Computed values

ordered Cd0.5Hg0.5Se0.5Te0.5 in R3m, external pressure of 1 GPa | Stillinger-Weber (force field) (remark: without LO-TO splitting) | highest-frequency Γ mode without LO–TO splitting: 245 cm⁻¹
ordered Hg0.5Mg0.5S in P3m1, under uniaxial strain of -1% in the [0001] direction | PBE (remark: without LO-TO splitting) | highest-frequency Γ mode without LO–TO splitting: 313 cm⁻¹
ordered BaHf0.5Zr0.5O3 in Fm-3m | SevenNet-0 (machine-learned potential) (remark: without LO-TO splitting) | highest-frequency Γ mode without LO–TO splitting: 782 cm⁻¹
AlZn3Na in P6/mmm | PET-MAD-S 1.6 (machine-learned potential) (remark: without LO-TO splitting) | highest-frequency Γ mode without LO–TO splitting: 320 cm⁻¹
WSSe, sheet | PBE (remark: without LO-TO splitting) | highest-frequency Γ mode without LO–TO splitting: 409 cm⁻¹
ReK2Cl3Br3 in R3m | PBE (remark: without LO-TO splitting) | highest-frequency Γ mode without LO–TO splitting: 312 cm⁻¹
Pb3S2Se in I4/mmm | PBEsol (remark: without LO-TO splitting) | highest-frequency Γ mode without LO–TO splitting: 186 cm⁻¹
Al6Cu4NiRu in P2/m | SevenNet-0 (machine-learned potential) (remark: without LO-TO splitting) | highest-frequency Γ mode without LO–TO splitting: 431 cm⁻¹
HfZrGe2O8 in Cm, on the lattice of HfZrTi2O8 | r2SCAN (remark: without LO-TO splitting) | highest-frequency Γ mode without LO–TO splitting: 818 cm⁻¹
TiSiC2 in P63mc | PBEsol (remark: without LO-TO splitting) | highest-frequency Γ mode without LO–TO splitting: 791 cm⁻¹
ilmenite-type NbLiO3 | vdW-DF-cx (remark: without LO-TO splitting) | highest-frequency Γ mode without LO–TO splitting: 767 cm⁻¹ [experiment: highest zone-centre phonon = 738 cm⁻¹ (powder, Raman scattering)]
wurtzite SiGe in P63mc, +2.4% uniaxial strain along [11-20] | LDA (remark: without LO-TO splitting) | highest-frequency Γ mode without LO–TO splitting: 410 cm⁻¹ [experiment: Si0.5Ge0.5 (diamond-type random alloy, Fd-3m): highest zone-centre phonon = 490 cm⁻¹ (film, 300 K, Raman scattering)]
WZ AlAs | PBEsol (remark: without LO-TO splitting) | highest-frequency Γ mode without LO–TO splitting: 357 cm⁻¹ [experiment: AlAs (zinc blende, F-43m): highest zone-centre phonon = 363 cm⁻¹ (Raman)]
ordered RuGe0.25Si0.75 in R3 | PET-OMAD-S+D3(BJ) (machine-learned potential) (remark: without LO-TO splitting) | highest-frequency Γ mode without LO–TO splitting: 439 cm⁻¹
beta-NaS, external pressure of 4 GPa | PBE (remark: without LO-TO splitting) | highest-frequency Γ mode without LO–TO splitting: 447 cm⁻¹ [experiment: NaS (P63/mmc) at ambient pressure: highest zone-centre phonon = 450 cm⁻¹ (powder, Raman)]
In2AlN3 in I-4m2 | PBE (remark: without LO-TO splitting) | highest-frequency Γ mode without LO–TO splitting: 627 cm⁻¹
cubic ReO3 in Pm-3m, uniaxial [001] strain of +2%, laterally clamped | r2SCAN (remark: without LO-TO splitting) | highest-frequency Γ mode without LO–TO splitting: 676 cm⁻¹
WC-type WN, +1% equibiaxial strain in (0001) | PBE (remark: without LO-TO splitting) | highest-frequency Γ mode without LO–TO splitting: 451 cm⁻¹
Ni8CoMn3 in P4/mmm | SevenNet-l3i5 (machine-learned potential) (remark: without LO-TO splitting) | highest-frequency Γ mode without LO–TO splitting: 285 cm⁻¹
D022 Al3Ti in I4/mmm, external pressure of 4.5 GPa | EAM (force field) (remark: doubtful: it relaxed to a cell whose proportions differ from the given one's by over 8%; without LO-TO splitting) | highest-frequency Γ mode without LO–TO splitting: 418 cm⁻¹
Fe2CaPbO6 in P4/mmm | SevenNet-l3i5 (machine-learned potential) (remark: without LO-TO splitting) | highest-frequency Γ mode without LO–TO splitting: 503 cm⁻¹
Cs2Se in P63/mmc, external pressure of 0.5 GPa | PET-OMAD-S (machine-learned potential) (remark: without LO-TO splitting) | highest-frequency Γ mode without LO–TO splitting: 114 cm⁻¹
MoTe2, sheet, +1% biaxial strain in its plane | Stillinger-Weber (force field) (remark: without LO-TO splitting) | highest-frequency Γ mode without LO–TO splitting: 332 cm⁻¹
α-Sn in Fd-3m | PBE (remark: without LO-TO splitting) | highest-frequency Γ mode without LO–TO splitting: 174 cm⁻¹ [experiment: Sn (alpha (diamond cubic), Fd-3m): highest zone-centre phonon = 196.7 cm⁻¹ (film, 300 K, Raman mapping)]
BiSn in I-4m2 | r2SCAN (remark: without LO-TO splitting) | highest-frequency Γ mode without LO–TO splitting: 78 cm⁻¹
ordered GeS0.25Se0.75 in Pmmm | PET-MAD-S 1.6 (machine-learned potential) (remark: without LO-TO splitting) | highest-frequency Γ mode without LO–TO splitting: 185 cm⁻¹
Ga2S2Se in P-3m1 | PBE+D3(BJ) (remark: without LO-TO splitting) | highest-frequency Γ mode without LO–TO splitting: 335 cm⁻¹
hcp Y | r2SCAN (remark: without LO-TO splitting) | highest-frequency Γ mode without LO–TO splitting: 159 cm⁻¹
Li2TaNbO6 in R-3 | MACE-MPA-0 (machine-learned potential) (remark: without LO-TO splitting) | highest-frequency Γ mode without LO–TO splitting: 883 cm⁻¹
Bi2S3 in R-3m | PET-MAD-S 1.6+D3(BJ) (machine-learned potential) (remark: without LO-TO splitting) | highest-frequency Γ mode without LO–TO splitting: 275 cm⁻¹
Ni3RuSi4 in Pm | MACE-MPA-0 (machine-learned potential) (remark: without LO-TO splitting) | highest-frequency Γ mode without LO–TO splitting: 384 cm⁻¹
Na6SbAsO8 in P23 | MACE-MPA-0 (machine-learned potential) (remark: without LO-TO splitting) | highest-frequency Γ mode without LO–TO splitting: 748 cm⁻¹